Calculated properties

palladium ditelluride [#164]; r2SCANh; E_form: -0.35 eV per atom; vs measured: formation enthalpy = -75.75 kJ/mol, or -0.2617 eV/atom (298.15 K, solution calorimetry)
orthorhombic CsPbBr3 [Pnma]; DFT-LDA (remark: it relaxed far from the starting structure); incompressibility: 20 GPa; vs measured: bulk modulus = 17.5 GPa (orthorhombic perovskite, 300 K, high-pressure synchrotron powder XRD)
strontium magnesium tetrafluoride [#4], r²SCAN-relaxed geometry; LC-ωPBE; calculated Eg (direct): 14.80 eV
Bi3O4Cl [#15], r²SCAN-relaxed geometry; HSE06 with spin-orbit coupling; calculated Eg (direct): 3.36 eV
A15 V3Sn [Pm-3n]; r2SCAN meta-GGA; site-resolved spin magnetic moment of V: 1.51 Bohr magnetons
Cs2SO4 [Pnma]; GGA-PBE (remark: without LO-TO splitting); top zone-centre optical mode: 1085 cm-1
alpha-ThSi2-type lanthanum disilicide [#141]; GGA-PBEsol; volume: 21.0 Å3/atom
wolframite-type MgMoO4 [P2/c]; r2SCAN0; high-frequency dielectric constant ε∞: 4.03
perovskite potassium zinc trifluoride [#221]; PBE0; static dielectric constant: 9.3; vs measured: static permittivity = 8.6 (single crystal, infrared reflectivity at room temperature)
GGG (GGG); r2SCAN0; a: 12.312 Å; vs measured: a = 12.376 Å (garnet, flux grown)
cubic yttrium(III) oxide [#206]; rVV10; c33: 209 GPa; c44: 73.4 GPa; c66: 73.4 GPa; vs measured: C44 = 67 GPa (cubic, single crystal, 298 K)
trigonal caesium bismuth bromide; r2SCAN meta-GGA; a: 8.035 Å; length of lattice vector c: 9.935 Å; vs measured: a = 7.985 Å (layered vacancy-ordered triple perovskite, powder XRD)
bismuth oxyselenide [#139]; r2SCAN+D3; calculated bandgap energy: 0.89 eV
CuCd(SeO3)2 [#14]; r2SCAN meta-GGA; volume: 14.3 Å3/atom; vs measured: volume = 14.13 Å³/atom (293 K, diffraction)
Ba4Ga4SnSe12 [P-421c]; SCAN; volume: 29.4 Å3/atom; vs measured: volume = 28.69 Å³/atom (153 K, diffraction)
mercury(II) telluride [#216]; vdW-DF3-opt2; E_form: -0.08 eV per atom; vs measured: formation enthalpy = -32.2 kJ/mol, or -0.167 eV/atom (cubic, 298 K)